Calculated properties

Calculations on B2 MgAu (Pm-3m) with vdW-DF-cx yield an average DOS within approximately ±0.4 eV of the Fermi level of 0.277 states/eV per atom.

Calculations on I_{Te} (next to 3 W) in NbWTe4 (P-6m2, #187) (doped with 25% iodine) with rev-vdW-DF2 yield an average DOS within approximately ±0.4 eV of the Fermi level of 0.857 states/eV per atom.

Calculations on ZrNbCN (P4/mmm, #123) (with +3.6% equibiaxial strain parallel to (001) in the ordered crystal's frame) with WC yield an average DOS within approximately ±0.4 eV of the Fermi level of 0.375 states/eV per atom.

With GGA-PBEsol, we obtain for Ni_{Co} in RhCo (P-6m2, #187) (1-in-18 replacement) an average DOS within approximately ±0.4 eV of the Fermi level of 1.232 states/eV per atom, a near-E_F spin polarization of -8.17 %, a net spin magnetization integrated over the cell of 41.72 Bohr magnetons and a largest local magnetic moment (spin contribution) of 1.905 Bohr magnetons.

Calculations on Sc_{Hf} (site 3 of 3) in Hf5Co4Ni (P4/mmm, #123) (doped with 10% scandium) with GGA-PBEsol yield an average DOS within approximately ±0.4 eV of the Fermi level of 0.924 states/eV per atom and a near-E_F spin polarization of -0.86 %.

Calculations on Sn_{Al} (next to 11 Al, 2 Cu and 2 Ir) in IrPtCu2Al8 (C222, #21) (1-in-24 replacement) with GGA-PBE yield an average DOS within approximately ±0.4 eV of the Fermi level of 0.398 states/eV per atom.

With GGA-PBE, we obtain for Nb substituting for W in TaWS4 (P-6m2) (1 in 4) an average DOS within approximately ±0.4 eV of the Fermi level of 0.440 states/eV per atom.

With LDA, we obtain for B_{C} (site 1 of 2) in Zr5Al2C3 (R-3m, #166) (1-in-9 replacement) an average DOS within approximately ±0.4 eV of the Fermi level of 0.396 states/eV per atom.

With GGA-PBEsol, we obtain for neutral V_{Ni} in CuNi2O4 (Fd-3m, #227) (28-atom simulation cell) an average DOS within approximately ±0.4 eV of the Fermi level of 0.642 states/eV per atom and a largest local magnetic moment (spin contribution) of 0.122 Bohr magnetons.

Calculations on As_{Se} (site 4 of 7) in Ta2Mo2SSe7 (P3m1, #156) (doped with 14.3% arsenic) with r²SCAN (remark: doubtful) yield an average DOS within approximately ±0.4 eV of the Fermi level of 0.511 states/eV per atom.

Calculations on neutral Si_{Pt} (next to 2 Ge and 4 Si) in Pt2GeSi (Pmma, #51) (32-atom simulation cell) with GGA-PBEsol yield an average DOS within approximately ±0.4 eV of the Fermi level of 0.315 states/eV per atom.

With GGA-PBE, we obtain for CoCu (R-3m, #166) an average DOS within approximately ±0.4 eV of the Fermi level of 0.957 states/eV per atom, a near-E_F spin polarization of -61.20 % and a largest local magnetic moment (spin contribution) of 1.511 Bohr magnetons.

Calculations on a neutral O interstitial in PbSiGe2 (P-4m2) (32-atom cell) with GGA-PBEsol yield an average DOS within approximately ±0.4 eV of the Fermi level of 0.116 states/eV per atom.

With GGA-PBE, we obtain for NiAs-type SnCu an average DOS within approximately ±0.4 eV of the Fermi level of 0.297 states/eV per atom.

With r²SCAN, we obtain for O_{H} in fluorite-type ScH2 (doped with 6.25% oxygen) an average DOS within approximately ±0.4 eV of the Fermi level of 0.247 states/eV per atom.

With RPBE, we obtain for neutral O_{i} in Zr3CN (R-3, #148) (30-atom simulation cell) an average DOS within approximately ±0.4 eV of the Fermi level of 0.482 states/eV per atom.

Calculations on neutral V_{Mo} in MoRu2Co (P4/mmm, #123) (32-atom simulation cell) with GGA-PBE yield an average DOS within approximately ±0.4 eV of the Fermi level of 1.095 states/eV per atom.

With TPSS, we obtain for NiAs-type PtSn (P6_3/mmc, #194) an average DOS within approximately ±0.4 eV of the Fermi level of 0.377 states/eV per atom.

Calculations on N_{C} in In2CO (P-6m2, #187) (1-in-8 replacement) with GGA-PBEsol yield an average DOS within approximately ±0.4 eV of the Fermi level of 0.065 states/eV per atom.

With r²SCAN, we obtain for Hf2ZrMoPb2 (C2/m, #12) an average DOS within approximately ±0.4 eV of the Fermi level of 0.554 states/eV per atom.

With vdW-DF-C09, we obtain for neutral V_{Ti} (site 2 of 2) in HfNbTi2O8 (Cmm2, #35) (24-atom simulation cell) (remark: doubtful) an average DOS within approximately ±0.4 eV of the Fermi level of 0.365 states/eV per atom.

With GGA-PBE, we obtain for Rh an average DOS within approximately ±0.4 eV of the Fermi level of 1.481 states/eV per atom, a direction-averaged Drude plasma frequency of 10.24 eV and a mean ρ_0 × λ over crystal directions of 3.193 10⁻¹⁶ Ω m². Measurements on Rh (Fm-3m) find a plasma energy of 4.16 eV (from infrared Drude fit, optical). Measurements on Rh (Fm-3m) find a product of resistivity and mean free path of 4.5 10⁻¹⁶ Ω m² (film, by Fuchs' model, Fuchs-Sondheimer fit of resistivity against thickness).

Calculations on Pt4RuIrNi2Si8 (Cm, #8) with r²SCAN yield an average DOS within approximately ±0.4 eV of the Fermi level of 0.245 states/eV per atom.

Calculations on W_{Nb} in HfNbN2 (P-3m1, #164) (1-in-8 replacement) with LDA yield an average DOS within approximately ±0.4 eV of the Fermi level of 0.259 states/eV per atom.